Calculations on KGeO6I [P312] with GGA-PBEsol yield an average volume per atom of 15 Å3/atom.
With PET-OMAD-S (machine-learned potential), we obtain for the Ba-Sr-Pd compound Ba$_2$Sr$_3$Pd [Immm] an average volume per atom of 47 Å3/atom.
With GGA-PBEsol, we obtain for OSc$_2$Si$_2$Sr$_2$ [I4/mmm] an average volume per atom of 22 Å3/atom.
Calculations on CsCl-type InLa [Pm-3m] with r²SCAN yield an average volume per atom of 31 Å3/atom.
Calculations on As$_3$B$_2$GaInSb [Cm] with HSEsol yield an average volume per atom of 20 Å3/atom.
With DFT-LDA, we obtain for AuCdCuSiTe$_4$ [I$\bar{4}$] an average volume per atom of 28 Å3/atom.
Calculations on KZn2InSe4 [I222] with r²SCAN yield an average volume per atom of 28 Å3/atom.
With GGA-PBEsol, we obtain for the Fe-Ni-Sn compound Fe$_2$NiSn [F$\bar{4}$3m] an average volume per atom of 13 Å3/atom.
Calculations on AsBa$_4$Br$_2$Cl$_3$ [Imm2] with AM05 yield an average volume per atom of 38 Å3/atom.
With Hartree-Fock, we obtain for ordered Cs$_{0.5}$Rb$_{1.5}$S [P$\bar{4}$m2] an average volume per atom of 46 Å3/atom.
With HSEsol, we obtain for the Sr-Sc-Ag compound Sr$_2$ScAg$_3$ [P4/mmm] an average volume per atom of 25 Å3/atom.
Calculations on β-selenious anhydride [Pmc2$_1$] with HSE06+D3(BJ) yield an average volume per atom of 14 Å3/atom. Experimentally, SeO2 (P42/mbc) has a volume of 14.65 Å³/atom (173 K, diffraction).
Calculations on ordered Cd$_{0.75}$Mg$_{0.25}$S$_{0.5}$Te$_{0.5}$ [P3m1] (at 6 GPa) with GGA-PBEsol yield an average volume per atom of 26 Å3/atom.
Calculations on the W-Mo-Ru compound WMoRu [P4/nmm] with r²SCAN yield an average volume per atom of 15 Å3/atom.
Calculations on Cl$_3$FPRb [P1] with r²SCAN yield an average volume per atom of 29 Å3/atom.
Calculations on CoGa$_2$Se$_4$ (cobalt gallium selenide) [I$\bar{4}$2m] (+0.75% (001) biaxial strain) with GGA-PBEsol yield an average volume per atom of 23 Å3/atom.
Calculations on Si3GeO8 [C2] with rigid-ion Morse (force field) yield an average volume per atom of 14 Å3/atom.
Calculations on ordered Hf$_{0.75}$Ti$_{0.25}$Ir [Imm2] (-1% (100) biaxial strain) with r²SCAN yield an average volume per atom of 17 Å3/atom.
With GGA-PBEsol, we obtain for the Ba-Pt-Ga compound BaPtGa [P6$_3$/mmc] an average volume per atom of 26 Å3/atom.
Calculations on LaCu2Zn2 [I4/mmm] (+2% biaxial strain in the (110) plane) with PET-OMAD-S (machine-learned potential) yield an average volume per atom of 18 Å3/atom.
With r2SCAN+D3(BJ), we obtain for ordered In$_{0.125}$Ga$_{0.875}$Se$_{0.75}$S$_{0.25}$ [P3m1] (at 0.5 GPa) an average volume per atom of 24 Å3/atom.
With r²SCAN, we obtain for strontium hafnium oxide [C2/m] an average volume per atom of 15 Å3/atom.
Calculations on Sc$_2$HfO (scandium hafnium oxide) [P6$_3$/mmc] with vdW-DF3-opt1 yield an average volume per atom of 17 Å3/atom.
With DFT-LDA, we obtain for the Sc-Pd-Ni compound ScPdNi$_4$ [F$\bar{4}$3m] (uniaxial [110] strain of -1.5%) an average volume per atom of 12 Å3/atom.